## B2SbAs [R3m, no. 160]
rSCAN results
calculated direct band gap: 1.275 eV

## LiPS3 [C2/m, no. 12]
HSE06 results
calculated direct band gap: 3.190 eV

## Al2Ga3InN6 [P-4m2, no. 115], under biaxial strain of -1.5% in the (001) plane
r2SCAN results
calculated direct band gap: 1.751 eV

## Al2CO [P-6m2]
HSE06 results
calculated direct band gap: 3.168 eV

## CaMgFeH6 [F-43m]
HSE06 results
calculated direct band gap: 4.072 eV

## GeS [Cmcm, no. 63]
LDA results
remark: doubtful: the gap is so narrow that the bands may be crossed or inverted
calculated direct band gap: 0.793 eV
expt.: GeS (Pnma): smallest direct gap 1.59 eV (single crystal, 295 K, photoreflectance)

## CuPt-type In0.5Al0.5P, -3.6% (0001) biaxial strain, out-of-plane dimension fixed
HSE06@PBE results
calculated direct band gap: 2.617 eV
expt.: In0.5Al0.5P (alloy, F-43m): smallest direct gap 2.61 eV (film, 6e+17 carriers per cm³, p-type cladding layer in laser structure, photoreflectance)

## rutile GeO2 [P42/mnm, no. 136], uniaxially strained by +1% along [001]
GW (G0W0 from PBE) results
calculated direct band gap: 3.174 eV
expt.: unstrained GeO2 (rutile, P42/mnm): band gap 4.68 eV

## SiSn [P63mc]
optB88-vdW results
remark: doubtful: the gap is so narrow that the bands may be crossed or inverted
calculated direct band gap: 0.122 eV

## ordered In0.5Ga0.5P0.75As0.25 [Pmm2, no. 25]
WC results
calculated direct band gap: 0.554 eV

## Ba2CdB6O12 [R-3], +1.5% shear strain between [1-100] and [0001]
PBE results
calculated direct band gap: 4.651 eV

## ordered Ga0.5Al0.5As [P3m1, no. 156], -2.4% (0001) biaxial strain, out-of-plane dimension fixed
mBJ results
calculated direct band gap: 1.853 eV